DFT results

When MgZn3S3Te (space group P3m1) is calculated with PBEsol, the E_f is -0.82 eV/atom. When tantalum tungsten carbide (Ta3WC4) (space group Pmmm, No. 47) is calculated with r2SCAN, the mass per unit volume is 14.68 g/cm^3, the mean nearest-neighbour (NN) spacing is 2.215 angstrom, the a-axis length is 3.137 angstrom, the b is 4.447 angstrom, the c-axis lattice parameter is 6.283 angstrom and the average of the 6 shortest interatomic distances from the W site is 2.217 angstrom. We ran LDA on Nb4CrN5 (space group R-3m) and found that its theoretical energy gap is 0.00 eV. We ran PET-OMAD-S (machine-learned potential) on intermetallic In3Al (space group P4/mmm, No. 123) and found that its average volume per atom is 23.4 Å³ per atom. We ran PBEsol on scandium gallium nitride (ScGaN2) (space group P4/mmm, No. 123) (cell parameters taken from ScAlN2) and found that its VRH shear modulus G is 164.1 GPa, its isotropic Young's modulus in the Voigt–Reuss–Hill (VRH) scheme is 406.8 GPa, its C11 is 500.1 GPa, its C12 is 126.0 GPa, its C13 is 159.7 GPa and its C33 is 454.9 GPa. When Ni3GeSi (space group Cmcm, No. 63) is calculated with LAK (remark: doubtful: it includes the strain energy of another functional's geometry), the E_f is -0.18 eV/atom. We ran PET-OMat-S (machine-learned potential) on manganese aluminum antimonide (Mn2AlSb) (space group P2_1, No. 4) (biaxially strained by +1.6% in the (100) plane) and found that its E(ε) − E(0) is 4.640 meV/atom and its avg. in-plane stress (+ = tension) is 2.870 GPa. When Cd3Sn3SSe5 (space group P3m1, No. 156) is calculated with PBE, the E_f is -0.41 eV/atom. We ran r2SCAN on YCo5 (space group P6/mmm) (-2.25% uniaxial strain along [0001]) and found that its magnetization M is 1.29 μB per atom. In experiments on unstrained YCo5 (P6/mmm), the saturation moment per atom is 1.388 μB. When molybdenum ruthenium nitride (Mo7RuN8) (space group P-3m1, No. 164) is calculated with r2SCAN, the density of states N(E) averaged over approximately E_F ± 0.4 eV is 0.463 states/eV per atom. We ran LAK on wurtzite ZnS (space group P63mc) and found that its theoretical energy gap is 3.06 eV. Experiment gives it a band gap of 3.91 eV (2H, 2 K, gap at Gamma). We ran r2SCAN on intermetallic MnFe2Pt4Ni5 (space group Pmmm, No. 47) (uniaxial [100] strain of +2%) and found that its theoretical energy gap is 0.00 eV. When ruthenium cobalt silicide (RuCo4Si10) (space group Immm, No. 71) is calculated with r2SCAN (remark: doubtful: it includes the strain energy of another functional's geometry), the E_f is -0.37 eV/atom. We ran vdW-DF-cx on Li4GeO4 (space group Cmcm, No. 63) (remark: doubtful) and found that its orientationally averaged effective hole mass (harmonic average) is 1.971 m0. When CdZn3SSe3 (space group R3m, No. 160) (uniaxial [1-100] strain of -1%) is calculated with r2SCAN, the average volume per atom is 23.2 Å³ per atom. We ran WC on SbAsTa2O8 (space group P1, No. 1) (remark: doubtful: it includes the strain energy of another functional's geometry) and found that its E_f is -2.16 eV/atom.